Calculated properties

SevenNet-l3i5 (machine-learned potential) gives Co₅Zr [F-43m] a min. optical phonon freq. at Γ (imag. as negative) of 74.77 cm^-1.
PBEsol+DMFT gives Ga₂AuPdZr₂ [P-3m1] (P-3m1 atomic arrangement with 25% mixed pairs) a largest lasting magnetic moment of any d shell in the paramagnetic regime of 0.036 Bohr magnetons, a maximum instantaneous local moment of a d shell of 0.825 Bohr magnetons and an effective mass enhancement of 1.004.
r²SCAN predicts that double perovskite WCa₃O₆ (P = 3 GPa) has an average volume per atom of 12.7 Å³ per atom. As measured, WCa3O6 (P21/c) at ambient pressure has a volume of 12.91 Å³/atom (diffraction).
r²SCAN predicts that Cd₃Hg₂Te₅ [R3m] ((11-20)-plane biaxial strain: +2%, cell clamped out of plane) has a total energy per atom referenced to zero strain of 7.192 meV/atom and an average in-plane normal stress (+ tensile, − compressive) of 1.677 GPa.
GFN1-xTB (tight binding) predicts that B₄N₃P [Amm2] has a min. optical phonon freq. at Γ (imag. as negative) of 278.4 cm^-1.
r2SCAN+rVV10 predicts that Ga5N4P [R3m] has a near-Fermi-level density of states (DOS, window half-width ≈ 0.2 eV) of 0.046 states/eV per atom.
HSE gives Mg₂Pb₄Se₅Te [P-3m1] (+1.2% (11-20) biaxial strain) a perpendicular strain ε⊥ along the (11-20) normal of -0.984 %.
DFT-LDA predicts that CS₂ [P4₂/mnm] has an average volume per atom of 22.9 Å³ per atom.
GGA-PBEsol gives SnCu₂S₃ [P-3m1] (lattice fixed to that of Cd₂SnS₃) a near-Fermi-level density of states (DOS, window half-width ≈ 0.2 eV) of 0.221 states/eV per atom, an elastic modulus C11 of 89.59 GPa, an elastic modulus C12 of 12.47 GPa, an elastic modulus C13 of -9.35 GPa, an elastic modulus C33 of -1.02 GPa and an elastic modulus C44 of 0.65 GPa.
GGA-PBEsol predicts that Ni₆W₂SiGe₃ [I4mm] has a ΔEf of -0.13 eV per atom.
MACE-MPA-0 (machine-learned potential) predicts that Co₃Rh₂ [I4/mmm] has an arithmetic mean of the Voigt and Reuss shear moduli of 105.6 GPa, a Young's modulus E in the Hill approximation of 274.6 GPa, an elastic modulus C11 of 390.8 GPa, an elastic modulus C12 of 100.3 GPa, an elastic modulus C13 of 198.3 GPa and an elastic modulus C33 of 279.4 GPa.
GGA-PBEsol predicts that Fe3Co4Mn3 [P3m1] has a near-Fermi-level density of states (DOS, window half-width ≈ 0.2 eV) of 1.344 states/eV per atom, an electron spin polarization in an energy window around EF of 3.19 % and a largest on-site spin moment of 0.543 Bohr magnetons.
HSE06@PBE gives Ga₃In₃P₅As [P3m1] a calculated band gap Eg of 1.33 eV.
r²SCAN predicts that PbRb₂Br₄ [C2/m] has an average Br-site bond length (first coordination sphere) of 3.042 Å.
GGA-PBEsol gives AlWO₄ [C2/m] a ΔEf of -2.43 eV per atom.
PET-OMat-S (machine-learned potential) gives C40 NbSi₂ ((10-10)-plane biaxial strain: +3%, cell clamped out of plane) a total energy per atom referenced to zero strain of 33.84 meV/atom and an average in-plane normal stress (+ tensile, − compressive) of 11.38 GPa.